[r²SCAN+rVV10] Tl6SnBr8 (R-3): theoretical energy gap = 2.83 eV
[DFT-r2SCAN] ThCu2Zn9 (I41/amd): theoretical energy gap = 0.00 eV
[r²SCANh] Mg16W7MoO40 (Fmm2): theoretical energy gap = 3.39 eV
[DFT-HSE06] ordered Ge0.5Si0.5O2 (P3_121): theoretical energy gap = 6.49 eV
[G0W0 with spin-orbit coupling] ordered Cd0.4Zn0.6S (R3m): theoretical energy gap = 2.68 eV
[DFT-HSE06] Y7CoAl24O48 (C2): theoretical energy gap = 2.61 eV
[r²SCANh] hexagonal magnesium boron nitride: theoretical energy gap = 2.51 eV
[DFT-HSE06] Na6Sr18CdRu5O36 (P-3): theoretical energy gap = 0.00 eV
[DFT-HSE06] CoIn24Si11S36 (P1): theoretical energy gap = 1.15 eV
[DFT-HSE06] Ag8Zn3NiSc4F28 (P-1): theoretical energy gap = 4.04 eV
[r²SCAN+rVV10] lead bromide iodide (Pnma): theoretical energy gap = 2.84 eV
[evGW0] Sr3Ga2O6 (R-3): theoretical energy gap = 5.58 eV
[HSE06+D3] CuGaSnS4 (Imma): theoretical energy gap = 1.58 eV
[DFT-HSE06] Cs3ReN3 (P2_1/c): theoretical energy gap = 2.18 eV
[DFT-HSE06] α-barium hexafluorozirconate: theoretical energy gap = 8.75 eV
[HSEsol] indium monotelluride (I4/mcm): theoretical energy gap = 0.00 eV; vs experiment: band gap = 0.4 eV (tetragonal TlSe-type, 77 K, scanning tunnelling spectroscopy)